DFT results

Crystal & Space group & System & Theory & Result & observed \\
\hline
Pt$_3$Ti$_2$S$_2$Se$_8$ & P$\bar{3}$m1 & - & PBE+D3(BJ) & theoretical density 7.546 g/cm3; ⟨d$_{NN}$⟩ 2.501 angstrom; lattice parameter a 3.643 angstrom; cell length c 26.35 angstrom; average nearest-neighbor distance at the 6-coordinate Ti site 2.530 angstrom & - \\
CsKAgScCl6 & P4/nmm & - & PBEsol & theoretical density 3.317 g/cm3; ⟨d$_{NN}$⟩ 2.708 angstrom; lattice parameter a 7.250 angstrom; cell length c 10.24 angstrom; average nearest-neighbor distance at the 6-coordinate Sc site 2.470 angstrom & - \\
Sn$_2$Zr$_3$Ca$_3$C$_2$ & P$\bar{4}$m2 & - & PBEsol & theoretical density 5.303 g/cm3; ⟨d$_{NN}$⟩ 2.498 angstrom; lattice parameter a 4.681 angstrom; cell length c 9.366 angstrom; average nearest-neighbor distance at the 2-coordinate Ca site 2.389 angstrom & - \\
Sr3PbF8 & Pm-3m & - & PBE & theoretical density 5.037 g/cm3; ⟨d$_{NN}$⟩ 2.547 angstrom; lattice parameter a 5.897 angstrom; average nearest-neighbor distance at the 8-coordinate Sr site 2.544 angstrom & - \\
InCu$_2$AlO$_4$ & P$\bar{3}$m1 & - & PBE & theoretical density 5.668 g/cm3; ⟨d$_{NN}$⟩ 1.916 angstrom; lattice parameter a 3.110 angstrom; cell length c 11.64 angstrom; average nearest-neighbor distance at the 6-coordinate Al site 2.012 angstrom & - \\
PtSn4-type Sn$_4$Ir & - & - & PBE & theoretical density 9.276 g/cm3; ⟨d$_{NN}$⟩ 2.784 angstrom; lattice parameter a 6.425 angstrom; unit-cell parameter b 11.68 angstrom; cell length c 6.368 angstrom; average nearest-neighbor distance at the 8-coordinate Ir site 2.787 angstrom & - \\
HfSi3O8 & P2/m & - & PBEsol & theoretical density 6.048 g/cm3; ⟨d$_{NN}$⟩ 1.816 angstrom; lattice parameter a 4.332 angstrom; unit-cell parameter b 2.812 angstrom; cell length c 8.807 angstrom; β angle of the conventional unit cell 90.17 degrees & - \\
MgIn2O4 & I4/mmm & - & r²SCAN & theoretical density 6.577 g/cm3; ⟨d$_{NN}$⟩ 1.956 angstrom; lattice parameter a 3.782 angstrom; cell length c 11.22 angstrom; average nearest-neighbor distance at the 9-coordinate In site 2.517 angstrom & - \\
Al$_2$Ni$_5$Pt & R$\bar{3}$m & - & PBE & theoretical density 9.288 g/cm3; ⟨d$_{NN}$⟩ 2.440 angstrom; lattice parameter a 4.081 angstrom; cell length c 20.17 angstrom; average Ni-site bond length (first coordination sphere) 2.575 angstrom & - \\
Ir$_4$NbTa$_3$ & I4/mmm & - & PBE & theoretical density 18.11 g/cm3; ⟨d$_{NN}$⟩ 2.809 angstrom; lattice parameter a 4.076 angstrom; cell length c 15.51 angstrom; average nearest-neighbor distance at the 13-coordinate Ir site 2.915 angstrom & - \\
fluorite-type magnesium fluoride & - & - & PBEsol & theoretical density 3.439 g/cm3; ⟨d$_{NN}$⟩ 2.138 angstrom; lattice parameter a 4.937 angstrom; average nearest-neighbor distance at the 8-coordinate Mg site 2.138 angstrom & MgF2 (P42/mnm): density = 3.18 g/cm³ (Irtran-1) \\
VLi$_2$SbO$_6$ & P4/m & - & PBE & theoretical density 4.424 g/cm3; ⟨d$_{NN}$⟩ 1.982 angstrom; lattice parameter a 5.257 angstrom; cell length c 3.838 angstrom; average nearest-neighbor distance at the 6-coordinate V site 1.895 angstrom & - \\
Hg$_8$Te$_3$Se$_2$S$_3$ & P4mm & - & PBE & theoretical density 6.437 g/cm3; ⟨d$_{NN}$⟩ 2.736 angstrom; lattice parameter a 3.843 angstrom; cell length c 39.15 angstrom; average Hg-site bond length (first coordination sphere) 3.824 angstrom & - \\
Co$_2$Mn$_6$CN & P4/mmm & - & PBE & theoretical density 6.992 g/cm3; ⟨d$_{NN}$⟩ 2.071 angstrom; lattice parameter a 3.834 angstrom; cell length c 7.650 angstrom; average nearest-neighbor distance at the 12-coordinate Co site 2.709 angstrom & - \\
InLiCs$_2$Br$_6$ & P4/mmm & P4/mmm chemical order, 33% hetero-pairs & PBE & theoretical density 4.025 g/cm3; ⟨d$_{NN}$⟩ 2.910 angstrom & - \\
rhombohedral barium titanate & - & - & PBE & theoretical density 5.786 g/cm3; ⟨d$_{NN}$⟩ 2.052 angstrom; lattice parameter a 5.726 angstrom; cell length c 7.070 angstrom; shortest Ti–X distance (X any atom) 1.869 angstrom & a = 5.654, c = 6.953 Å (diffraction); BaTiO3 (P4mm): density = 6.02 g/cm³ (300 K) \\
HfZr$_2$SiO$_8$ & Cmm2 & - & PBE & theoretical density 6.155 g/cm3; ⟨d$_{NN}$⟩ 1.939 angstrom; lattice parameter a 6.657 angstrom; unit-cell parameter b 6.684 angstrom; cell length c 6.269 angstrom; average nearest-neighbor distance at the 6-coordinate Hf site 2.085 angstrom & - \\
VWSe$_2$Te$_2$ & P$\bar{6}$m2 & - & rev-vdW-DF2 & theoretical density 7.892 g/cm3; ⟨d$_{NN}$⟩ 2.621 angstrom; lattice parameter a 3.409 angstrom; cell length c 13.54 angstrom; average nearest-neighbor distance at the 6-coordinate V site 2.674 angstrom & - \\
Bi$_2$Ag$_3$SbTe$_6$ & P$\bar{3}$m1 & - & r²SCAN & theoretical density 7.731 g/cm3; ⟨d$_{NN}$⟩ 3.048 angstrom; lattice parameter a 4.398 angstrom; cell length c 20.89 angstrom; average nearest-neighbor distance at the 6-coordinate Te site 3.080 angstrom & - \\
ScY & R-3m & - & PBE & theoretical density 3.921 g/cm3; ⟨d$_{NN}$⟩ 3.403 angstrom; lattice parameter a 3.442 angstrom; cell length c 16.57 angstrom; average nearest-neighbor distance at the 12-coordinate Sc site 3.422 angstrom & - \\